Computed values

HfO2 [P42/nmc], +3% biaxial strain in the (001) plane by PBE → volume 12 Å³/atom; vs experiment: unstrained HfO2 (P21/c): volume 11.53 Å³/atom (diffraction)
rhombohedral WSSe [R3m, rhombohedral], at 1 GPa by PBE+D3(BJ) → volume 18 Å³/atom
cubic AgCu [Pm-3m, cubic] by optB88-vdW → volume 15 Å³/atom
A15 PtNb3, -1.5% biaxial strain in the (111) plane by r2SCAN → volume 17 Å³/atom; vs experiment: unstrained PtNb3 (Pm-3n): volume 17.16 Å³/atom (diffraction)